With r2SCAN, we obtain for Hf5AlRh4 [P4/mmm] (at 1.5 GPa) a volume per atom of 17 Å3/atom. With r2SCAN, we obtain for Lu5InN6 [C2/m] a volume per atom of 13 Å3/atom. Calculations on Pd4CoY5 [P4/mmm] with r2SCAN yield a volume per atom of 21 Å3/atom. With PBEsol, we obtain for Ni3Sb4 [C2/m] (at 7.5 GPa) a volume per atom of 17 Å3/atom. With r2SCAN, we obtain for Sn3Cu3Pd4Ni2 [P3m1] (at 2 GPa) a volume per atom of 15 Å3/atom. With r2SCAN, we obtain for zircon-type lanthanum orthovanadate (uniaxial [100] strain of +2%) a volume per atom of 15 Å3/atom. In the lab, unstrained LaVO4 (P21/c) shows a volume of 13.90 Å³/atom (293 K, diffraction). Calculations on Sn2CoSi2 [C2/m] with r2SCAN yield a volume per atom of 19 Å3/atom. Calculations on InPt2 [P63/mmc] (at 15 GPa) with r2SCAN yield a volume per atom of 16 Å3/atom. With r²SCAN+D3(BJ), we obtain for Li2TeCl6 [P-31m] (uniaxial [1-100] strain of +1.5%) a volume per atom of 23 Å3/atom. Calculations on CdMg2CaSe4 [Fmmm] with HSE06 yield a volume per atom of 23 Å3/atom. Calculations on LiSc4Co2 [R-3m] with PBEsol yield a volume per atom of 17 Å3/atom. Calculations on WCrZr10 [P-1] with PBEsol yield a volume per atom of 21 Å3/atom. Calculations on NiCuAl4 [C2/m] with PET-OMat-S (machine-learned potential) yield a volume per atom of 14 Å3/atom. Calculations on IrFeN4 [P21212] with r2SCAN yield a volume per atom of 8 Å3/atom. Calculations on wadsleyite (Mg2SiO4) [Imma] (+2.4% biaxial strain in the (001) plane) with PBEsol yield a volume per atom of 10 Å3/atom. Measurements on unstrained Mg2SiO4 (Imma) find a volume of 9.61 Å³/atom (diffraction). With r²SCAN+D3(BJ), we obtain for Pt5PdS12 [C2/m] (-0.8% uniaxial strain along [100]) a volume per atom of 19 Å3/atom. With PET-OMat-S+D3(BJ) (machine-learned potential), we obtain for hemusite (MoSnCu6S8) (at 8 GPa) a volume per atom of 17 Å3/atom. Calculations on Cr5B3 [I4/mcm] (at 3 GPa) with PBEsol yield a volume per atom of 9 Å3/atom. Experiment gives Cr5B3 (I4/mcm) at ambient pressure a volume of 9.91 Å³/atom (diffraction). Calculations on Hf3Cr2C2N3 [R3m] with PBEsol yield a volume per atom of 10 Å3/atom. Calculations on AlVLa2O6 [P4/mmm] with MACE-MPA-0 (machine-learned potential) yield a volume per atom of 12 Å3/atom. Calculations on Ta4CoCu3Al4 [Amm2] (at 20 GPa) with MACE-MPA-0 (machine-learned potential) yield a volume per atom of 13 Å3/atom. Calculations on CsK2MnSe4 [I-42m] (spins parallel) with r2SCAN yield a volume per atom of 37 Å3/atom. With PBEsol, we obtain for Mn5Ni [Pmmm] a volume per atom of 10 Å3/atom. With r2SCAN, we obtain for NiYGeSi [Cmcm] a volume per atom of 17 Å3/atom.